DFT results

[DFT (PBEsol)] S4SnTi in Pc: volume per atom = 19.0 Å3/atom
[PET-OMat-S (machine-learned potential)] Ti3AlC2 in P63/mmc, +1.5% biaxial strain in the (0001) plane: volume per atom = 13.1 Å3/atom
[PET-OMat-S (machine-learned potential)] ordered Cs0.5Na0.5Cl in Cmcm: volume per atom = 32.4 Å3/atom
[vdW-DF-C09] BiSbTe4 in C2/m: volume per atom = 32.4 Å3/atom
[DFT (LDA)] SnSi2O6 in C222: volume per atom = 15.5 Å3/atom
[PET-OMAD-S (machine-learned potential)] CuPt-ordered Ga0.5Al0.5As, +1.2% uniaxial strain along [0001]: volume per atom = 23.0 Å3/atom
[PET-OMat-S (machine-learned potential)] O6Ti3V in Pm, -1% uniaxial strain along [010] (remark: doubtful: it relaxed to a cell whose proportions differ from the given one's by over 8%): volume per atom = 11.4 Å3/atom
[DFT (PBEsol)] Ag5In3Sb4 in Pmm2, +1.6% biaxial strain in the (001) plane: volume per atom = 22.9 Å3/atom
[EAM (force field)] hcp Ru, +0.75% biaxial strain in the (10-10) plane: volume per atom = 13.8 Å3/atom [measured: unstrained Ru (P63/mmc): volume = 13.55 Å³/atom (diffraction)]
[DFT (PBEsol)] ordered W0.5Mo0.5O3 in Amm2, -2% biaxial strain in the (001) plane: volume per atom = 13.7 Å3/atom
[SevenNet-l3i5+D3(BJ) (machine-learned potential)] ordered MgS0.5Se0.5 in P3m1, -1% uniaxial strain along [0001]: volume per atom = 23.9 Å3/atom
[PET-OMAD-S (machine-learned potential)] wurtzite GaP in P63mc, +0.5% uniaxial strain along [1-100]: volume per atom = 20.2 Å3/atom [measured: unstrained GaP (F-43m): volume = 20.24 Å³/atom (diffraction)]